## YCrO<sub>4</sub> [No. 141]
r2SCAN+D3 results
remark: D3 may have made this false
calculated E<sub>g</sub>: 0.0 eV

## Sr2CaWO6 [P21/c], on the r2SCAN structure
B3LYP results
calculated minimum direct energy gap: 5.02 eV
observed: band gap 3.6 eV (powder, diffuse reflectance)